AgPdZr in P4/nmm, #129 / r2SCAN+SOC / volume per atom 18 A^3/atom
ZrTi2Al4 in I4/mmm / r2SCAN / volume per atom 17 A^3/atom
TiHfP in P-62m, #189 / PBEsol / volume per atom 16 A^3/atom
ZnCd3SeTe3 in Cm, #8 / MACE-MPA-0 (machine-learned potential) / volume per atom 33 A^3/atom
Ca3Zn3S5Se in P3m1 / PET-OMAD-S (machine-learned potential) / volume per atom 25 A^3/atom
BiRhZr in F-43m, #216, under biaxial strain of -2% in the (001) plane / SCAN / volume per atom 21 A^3/atom
SiSe2 (silicon diselenide) in P-3m1, #164 / r2SCAN+rVV10 / volume per atom 22 A^3/atom [lab value: SiSe2 (Ibam): volume = 28.28 Å³/atom (diffraction)]
CoSi (cobalt monosilicide) in Pnma, #62, uniaxially strained by -0.5% along [010] / PBEsol / volume per atom 11 A^3/atom